| compound | space group | case | theory | atomic volume [Å³ per atom] | experiment |
|---|---|---|---|---|---|
| LaAuSn intermetallic | P6₃mc | - | hybrid DFT (HSE06) | 26.1 | - |
| YCuZnAl₂ intermetallic | I4mm | - | DFT-PBEsol | 17.3 | - |
| ZnHg₂CdTeS₃ | Cm | - | DFT-PBEsol | 25.6 | - |
| SnGe₂Pb₂ | Cm | - | optPBE-vdW | 34.0 | - |
| HgMg₃S₂Se₂ | Pmm2 | - | DFT-PBEsol | 24.9 | - |
| Ga5Al3N8 | R3m | - | DFT-PBEsol | 11.0 | - |
| PdPb2 | I4/mcm | - | DFT-PBEsol | 22.9 | volume 22.95 Å³/atom (diffraction) |
| ordered ZnS₀.₆Te₀.₄ | C2 | uniaxial strain ε = +3% along [010] | DFT (LDA) | 22.0 | - |
| thortveitite-type indium disilicate | - | - | r2SCAN-L | 12.1 | volume 11.89 Å³/atom (300 K, diffraction) |
| TaNi2Al3 | P4/mmm | - | MS2 | 13.2 | - |
| yttrium gallium nitride Y₂GaN₃ | Immm | - | DFT (r2SCAN) | 13.1 | - |
| D022 Pd₃Ta | I4/mmm | biaxially strained by +1.5% in the (001) plane | DFT-PBEsol | 15.1 | unstrained Pd3Ta (I4/mmm): volume 15.01 Å³/atom (diffraction) |
| YScInAl intermetallic | P4mm | - | MS-B86bl | 23.1 | - |
| K2HSCl | P21/m | - | DFT (LDA) | 23.7 | - |
| InCdAsS | R3m | uniaxial strain ε = -0.75% along [0001] | r2SCAN-L | 27.2 | - |
| CoAl₂ intermetallic | Fm3̄m | - | DFT (LDA) | 14.2 | - |
| barium magnesium sulfide BaMg₂S₃ | Immm | - | DFT-PBEsol | 22.6 | - |
| Mg₂GeSe₄ | Fd3̄m | - | PBE0 | 22.8 | - |
| HgCd₂S₂Se | Imm2 | - | SCAN+rVV10 | 26.2 | - |
| As₃AlN₄ | R3m | - | optPBE-vdW | 16.0 | - |
| Ti₃ZnAl₂ intermetallic | P4/mmm | - | r2SCAN+SOC | 15.8 | - |
| Zr4RhIn | P4/mmm | - | r2SCAN+D3(BJ) | 20.8 | - |
| Z-phase CrTaN | - | biaxially strained by -0.5% in the (100) plane | DFT (r2SCAN) | 11.0 | - |
| Cd₄MgTe₂S₃ | Cm | - | DFT (r2SCAN) | 28.5 | - |
| barium strontium palladium arsenide BaSrPd₂As₂ | P3̄m1 | - | DFT (r2SCAN) | 25.0 | - |
| Nb5W | C2/m | - | DFT (r2SCAN) | 17.6 | - |
| ordered Ga₀.₂₅Al₀.₇₅N | Pm | - | DFT-PBEsol | 10.7 | - |
| Ga₂In₂N₃Sb | Amm2 | - | PET-MAD-S 1.6 (machine-learned potential) | 17.2 | - |
| cadmium zinc sulfide CdZn₂S₃ | I4̄m2 | - | DFT (LDA) | 20.5 | - |
| IrPt₂Al₂ intermetallic | C2/m | - | MACE-MPA-0 (machine-learned potential) | 15.5 | - |
| Hg₃Mg₃Se₄Te₂ | P3m1 | - | DFT-PBEsol | 29.5 | - |
| Hf3Zr5Al4 | Cm | - | BEEF-vdW | 20.9 | - |